Simulation summary

Q: What does PET-OMat-S (machine-learned potential) give for Li$_2$Cu$_2$TiS$_4$ (space group I$\bar{4}$2m, tetragonal)?
A: The formation energy from the elements is -0.92 eV atom⁻¹.

Q: What does TASK give for ZrCoP (space group F-43m)?
A: The hole eff. mass (directional harmonic avg.) is 1.126 m0.

Q: What does PBEsol give for MgSnAs2 (space group P3m1)?
A: The electronic DOS in a window of about ±0.2 eV centered on the Fermi energy is 0.097 states/eV per atom.

Q: What does TASK give for ZnCr$_2$O$_4$ (space group I4$_1$/amd, tetragonal)?
A: The calculated electronic band gap is 2.25 eV.

Task: estimate the r2SCAN result for Cs$_2$ZrWCl$_6$ (space group P$\bar{3}$m1, trigonal).
Answer: calculated electronic band gap 0.31 eV

Q: What does MACE-MPA-0 (machine-learned potential) give for hexagonal LaCl3 (space group P63/m)?
A: The cell volume per atom is 27.4 Å3/atom.

Q: What does PBEsol give for Ca₂TiMoO₆ (space group Fm-3m)?
A: The cell volume per atom is 11.7 Å3/atom.

Q: What does r2SCAN give for Rh2O3(III)-type In$_2$O$_3$?
A: The cell volume per atom is 12.5 Å3/atom.
In experiments on In2O3 (R-3c), the volume is 12.61 Å³/atom (diffraction).

Task: estimate the PBE result for Ca$_4$As$_2$S (space group P3m1, trigonal) (remark: doubtful).
Answer: electronic DOS in a window of about ±0.2 eV centered on the Fermi energy 0.520 states/eV per atom

Task: estimate the PBE result for PbGe$_2$ (space group P$\bar{3}$m1, trigonal).
Answer: cell volume per atom 30.0 Å3/atom

Task: estimate the PBE result for FeNi$_5$ (space group P$\bar{3}$m1, trigonal) (external pressure of 8 GPa).
Answer: total magnetic moment per atom 0.93 μB per atom

Q: What does MACE-MPA-0 (machine-learned potential) give for Li$_2$Pb$_2$Mg$_2$O$_5$ (space group P$\bar{3}$m1, trigonal)?
A: The formation energy from the elements is -1.81 eV atom⁻¹.

Task: estimate the r2SCAN result for SrPb2Cr3O9 (space group Fmm2).
Answer: largest on-site spin moment 2.700 μ_B

Task: estimate the LAK result for spinel MgCr$_2$S$_4$ (same cell size and shape as CdCr$_2$S$_4$).
Answer: largest on-site spin moment 3.075 μ_B

Q: What does PBEsol give for NiSi2 (space group P4/mmm) (remark: without LO-TO splitting)?
A: The ω$_{max}$(Γ) is 476 1/cm.

Task: estimate the HSE03 result for a sheet of HfTiS2Se2 (-0.8% biaxial strain in its plane).
Answer: calculated minimum direct band gap 0.625 eV

Task: estimate the PBE result for HfV3Si4 (space group Pm).
Answer: electronic DOS in a window of about ±0.2 eV centered on the Fermi energy 0.755 states/eV per atom

Q: What does Stillinger-Weber (force field) give for Cd2Zn2S3Se (space group P3m1) (+1% uniaxial strain along [0001])?
A: The strain energy per atom is 0.796 meV atom⁻¹ and the tension-positive uniaxial stress is 1.130 GPa.

Q: What does PBEsol give for ZnIn$_2$O$_4$ (space group Pnma, orthorhombic) (+1.2% [100] uniaxial strain)?
A: The hole eff. mass (directional harmonic avg.) is 1.557 m0, the strain energy per atom is 0.963 meV atom⁻¹ and the tension-positive uniaxial stress is 2.108 GPa.

Task: estimate the PBE result for ilmenite-type ZnSnO$_3$ (space group R$\bar{3}$, rhombohedral).
Answer: cell volume per atom 11.9 Å3/atom

Q: What does PBEsol give for ordered Ni$_3$Ga$_{0.5}$Al$_{0.5}$ (space group P4/mmm, tetragonal) (+1.5% (001) biaxial strain)?
A: The electronic DOS in a window of about ±0.2 eV centered on the Fermi energy is 0.930 states/eV per atom, the spin polarization P close to the Fermi level is -40.21 %, the largest on-site spin moment is 0.256 μ_B, the strain energy per atom is 3.060 meV atom⁻¹ and the average of the two in-plane principal stresses (tension taken as positive) is 2.918 GPa.

Q: What does PBE give for Cs$_3$AuSe (space group P6$_3$/mmc, hexagonal) (remark: doubtful: it includes the strain energy of another functional's geometry)?
A: The formation energy from the elements is -0.63 eV atom⁻¹.

Task: estimate the revTPSS result for B$_2$NSb (space group P3m1, trigonal).
Answer: electronic DOS in a window of about ±0.2 eV centered on the Fermi energy 0.253 states/eV per atom and mean carrier speed at the Fermi energy 4.783 10⁵ m/s

Q: What does PBE+D3(BJ) give for alpha-SnO (-1.5% (001) biaxial strain) (remark: without LO-TO splitting)?
A: The ω$_{max}$(Γ) is 476 1/cm.

Task: estimate the PBEsol result for CrMnBi2 (space group Pnnm).
Answer: cell volume per atom 21.5 Å3/atom

Task: estimate the WC result for Na2TaNbO6 (space group R-3) (remark: doubtful).
Answer: conduction-band effective mass 0.45 m0

Task: estimate the PW91 result for Ta$_2$Nb$_5$C$_7$ (space group C2/m, monoclinic) (C2/m ordering, 38% unlike pairs) (remark: doubtful: it includes the strain energy of another functional's geometry).
Answer: energy relative to the C2/m ordering with 33% unlike pairs -0.586 meV atom⁻¹

Task: estimate the r2SCAN result for PbSiGe$_2$ (space group P$\bar{4}$m2, tetragonal) (+0.5% (001) biaxial strain).
Answer: electronic DOS in a window of about ±0.2 eV centered on the Fermi energy 0.053 states/eV per atom, strain energy per atom 0.279 meV atom⁻¹ and average of the two in-plane principal stresses (tension taken as positive) 0.508 GPa

Q: What does PBEsol give for ordered Mg$_{0.5}$Cd$_{0.25}$Zn$_{0.25}$S (space group P3m1, trigonal)?
A: The θ$_D$ from elastic constants is 292.1 K.

Q: What does HSE06@PBE give for a 2D form of BiInSe$_3$ (strained -0.8% along both in-plane axes) (remark: doubtful)?
A: The EA is 4.77 eV.

Task: estimate the PBEsol result for ordered Ge$_{0.4}$Si$_{0.6}$C (space group Cm, monoclinic).
Answer: calculated minimum direct band gap 2.041 eV

Task: estimate the rev-vdW-DF2 result for ordered WS$_{0.75}$Se$_{1.25}$ (space group P3m1, trigonal) (+0.75% [0001] uniaxial strain) (remark: doubtful).
Answer: conduction-band effective mass 0.44 m0